Calculated properties

When LiH (space group P6_3/mmc, hexagonal) is calculated with GGA-PBE, the bulk elastic modulus is 30 GPa. When LiH (Fm-3m) is measured, the bulk modulus is 33.6 GPa (polycrystal, 298 K, isothermal, 7Li isotope, Murnaghan fit, static compression).
We ran HSE on Rb2TlLuF6 (space group P2_1, monoclinic) and found that its calculated bandgap is 5.71 eV.
We ran r²SCAN on Rb5Lu(O2)4 (space group I-4, tetragonal) and found that its volume per atom is 19.1 Å^3/atom.
When BaSiF6 (space group R-3m, rhombohedral) is calculated with r2SCAN+rVV10, the volume per atom is 12.8 Å^3/atom. When BaSiF6 (R-3m) is measured, the volume is 13.08 Å³/atom (diffraction).
When RbNa2AuSi4 (space group Pmmn, orthorhombic) is calculated with r2SCAN+rVV10, the magnetization M is 0.00 Bohr magnetons per atom.
We ran GGA-PBE on K2LiYH5 (space group P4/nmm, tetragonal) and found that its ΔH_f is -0.40 eV/atom.
We ran r2SCAN+U on Fe5Pd2O12 (space group P-1) and found that its volume per atom is 10.8 Å^3/atom.
When Li3ScBi2 (space group I-42d, tetragonal) is calculated with r²SCAN, the ΔH_f is -0.67 eV/atom.
We ran r2SCAN+rVV10 on Cs2SiP2 (space group Ibam) and found that its ΔH_f is -0.64 eV/atom.
We ran r²SCAN on skutterudite CoAs3 and found that its calculated minimum direct band gap is 0.18 eV. Experimentally, it has a band gap of 0.25 eV (thermal gap, approximate).
We ran r²SCAN on TaTe2Br6 (space group P-1) and found that its magnetization M is 0.00 Bohr magnetons per atom.
We ran r²SCAN on Lu6WO12 (space group R-3, rhombohedral) and found that its calculated minimum direct band gap is 3.13 eV.
When KNaCu2Te2 (space group P-3m1, trigonal) is calculated with r2SCAN+rVV10, the volume per atom is 25.5 Å^3/atom.
When MnCo2B3 (space group Pnma) is calculated with r²SCAN, the magnetization M is 0.00 Bohr magnetons per atom.
We ran GGA-PBE on SrCo3Ru3As4 (space group P-6m2) and found that its bulk elastic modulus is 173 GPa.
When LiNbI2Br4 (space group C2, monoclinic) is calculated with HSEsol, the calculated minimum direct band gap is 1.72 eV and the density is 4.30 g/cc.
We ran r²SCAN on BeB2O4 (space group P-42m, tetragonal) and found that its volume per atom is 6.8 Å^3/atom.
When Tl2MnO4 (space group Fddd, orthorhombic) is calculated with r2SCAN+rVV10, the density is 7.24 g/cc, the E_coh is 4.05 eV/atom and the density of states at the Fermi energy is 0.228 per eV per atom.
We ran GGA-PBE on anatase HfO2 and found that its ΔH_f is -3.46 eV/atom. Experiment gives HfO2 (P21/c) a formation enthalpy of -1145 kJ/mol, or -3.955 eV/atom (298 K, Barin thermochemical tables).
When CsMnFeTe3 (space group Pmm2) is calculated with r²SCAN, the ΔH_f is -0.56 eV/atom.
We ran GGA-PBE on Pr2Co13B4 (space group P-6m2, hexagonal) (remark: 4f moments left out) and found that its largest local moment is 1.82 μB, its magnetic polarization J is 0.61 T, its abs((N_↑ − N_↓)/(N_↑ + N_↓)) at E_F is 31 % and its energy of the lowest non-ferromagnetic order relative to the ferromagnetic state is 11 meV per magnetic atom.
When LiTaMoO6 (space group P-42_1m, tetragonal) is calculated with r²SCAN, the ΔH_f is -2.56 eV/atom.
We ran HSEsol on Ag2Br3 (space group P-1, triclinic) and found that its volume per atom is 26.8 Å^3/atom.
When MgBr2·2H2O (space group C2/m, monoclinic) is calculated with r2SCAN+D3, the ΔH_f is -1.34 eV/atom.
We ran r2SCAN+U+rVV10 on Rb2CoPdCl6 (space group Fm-3m, cubic) and found that its largest local moment is 2.52 μB and its magnetic polarization J is 0.05 T.
We ran GGA-PBE on Tl2PtI6 (space group P2_1/c, monoclinic) and found that its volume per atom is 40.1 Å^3/atom.
We ran HSE on AgInS2 (space group Pna2_1, orthorhombic) and found that its calculated minimum direct band gap is 1.67 eV, its density is 4.78 g/cc and its E_compound − E_competing phases is -64 meV atom⁻¹. Experiment gives AgInS2 (Pna21) a band gap of 2.01 eV (10 K, photoluminescence). Experiment gives AgInS2 (chalcopyrite, I-42d) a density of 5 g/cm³ (low-temperature form).
When V3Re5B4 (space group Pm) is calculated with r²SCAN, the density is 14.10 g/cc, the E_compound − E_competing phases is 29 meV atom⁻¹, the E_coh is 6.88 eV/atom and the density of states at the Fermi energy is 0.52 per eV per atom.
When La4InI5 (space group C2/m) is calculated with optB86b-vdW, the volume per atom is 38.9 Å^3/atom.
When AlAsO4 (space group I41md) is calculated with AFQMC on cohesion (with the RPA's size correction), the AFQMC cohesive energy is 5.17 eV/atom and the relative correlation contribution to the cohesive energy is 44 %.
We ran GGA-PBE on rutile NiF2 (space group P42/mnm) and found that its magnetization M is 0.00 Bohr magnetons per atom.
When Na2PO3 (space group C2/m, monoclinic) is calculated with r²SCAN, the density is 2.65 g/cc, the E_compound − E_competing phases is 33 meV atom⁻¹ and the E_coh is 4.63 eV/atom.